DFT results

strontium tin oxide in No. 63 / r2SCAN+rVV10 / average volume per atom 13 Å³ per atom; vs expt.: SrSnO3 (Pnma): volume 13.07 Å³/atom (diffraction)
MgSbS in No. 31 / GAM / average volume per atom 24 Å³ per atom